Calculated properties

According to B3LYP, spinel Fe2MnO4 in Fd-3m (remark: of the electrons alone, at long wavelengths) has a refractive index of 2.46 and a birefringence magnitude of 0.000. In the lab, it shows a refractive index of 2.3 (jacobsite, at 589 nm).
At the DFT-r2SCAN level, zincospiroffite (Zn2Te3O8) (remark: of the electrons alone, at long wavelengths) shows a refractive index of 2.02 and a birefringence magnitude of 0.251.
At the HSE06+D3 level, orthorhombic PbCsBr3 (remark: of the electrons alone, at long wavelengths) shows a refractive index of 2.00 and a birefringence magnitude of 0.0518.
At the BLYP level, B1 RbF (remark: of the electrons alone, at long wavelengths) shows a refractive index of 1.42 and a birefringence magnitude of 0.000. When it is measured, the refractive index is 1.396 (at 589 nm, 298 K).
At the PBE+U level, NiBaF4 in Cmc21 (remark: of the electrons alone, at long wavelengths) shows a refractive index of 1.58 and a birefringence magnitude of 0.0461.
According to r²SCAN0, LiBa4Ta3O12 in P63mc (remark: of the electrons alone, at long wavelengths) has a refractive index of 1.99 and a birefringence magnitude of 0.0560.
At the DFT (LDA) level, barite-type PbSO4 (remark: of the electrons alone, at long wavelengths) shows a refractive index of 1.97 and a birefringence magnitude of 0.0249. Experiment gives it a refractive index of 1.88 (anglesite, at 589 nm, single value) and a size of the birefringence of 0.017 (anglesite, at 589 nm, gamma minus alpha).
At the DFT-PBEsol level, FeGdO3 in Pnma (remark: of the electrons alone, at long wavelengths) shows a refractive index of 3.80 and a birefringence magnitude of 0.295.
At the HSE06+D3 level, calcite (CaCO3) (remark: of the electrons alone, at long wavelengths) shows a refractive index of 1.60 and a birefringence magnitude of 0.163. Measurements on CaCO3 (R-3c) find a refractive index of 1.601 (calcite, at 589 nm, single value for anisotropic crystal) and a size of the birefringence of 0.172 (calcite, optically negative).
According to BLYP, pyromorphite (Pb5P3O12Cl) (remark: of the electrons alone, at long wavelengths) has a refractive index of 2.03 and a birefringence magnitude of 0.00348. In the lab, it shows a refractive index of 2.06 (pyromorphite, at 589 nm, mean index) and a size of the birefringence of 0.01 (pyromorphite, at 589 nm, uniaxial negative).
At the BLYP level, beta-CdP2 (remark: of the electrons alone, at long wavelengths) shows a refractive index of 3.18 and a birefringence magnitude of 0.0741. In the lab, CdP2 (P43212) shows a refractive index of 3.281 (single crystal, at 632.8 nm, along c, 293 K).
At the DFT-r2SCAN level, Mg3B2O6 in Pnnm (remark: of the electrons alone, at long wavelengths) shows a refractive index of 1.66 and a birefringence magnitude of 0.0187. In the lab, it shows a refractive index of 1.6527 (orthorhombic, at 589 nm, least principal value).
According to DFT-r2SCAN, orthorhombic HfPbO3 in Pbam (remark: of the electrons alone, at long wavelengths) has a refractive index of 2.34 and a birefringence magnitude of 0.0424.
At the DFT-HSE06 level, Sm-211 (CuSm2BaO5) (geometry from r2SCAN plus rVV10 nonlocal correlation) (remark: on the structure from r²SCAN+rVV10, of the electrons alone, at long wavelengths) shows a refractive index of 2.08 and a birefringence magnitude of 0.0651.
At the HSEsol level, paraelectric SbSI (remark: of the electrons alone, at long wavelengths) shows a refractive index of 2.98 and a birefringence magnitude of 0.905. As measured, SbSI (phase not stated) has a refractive index of 3.8 (single crystal, greatest principal value, typical value).
At the r²SCAN+D3 level, bixbyite In2O3 in Ia-3 (remark: of the electrons alone, at long wavelengths) shows a refractive index of 2.07 and a birefringence magnitude of 0.000. As measured, it has a refractive index of 2.1.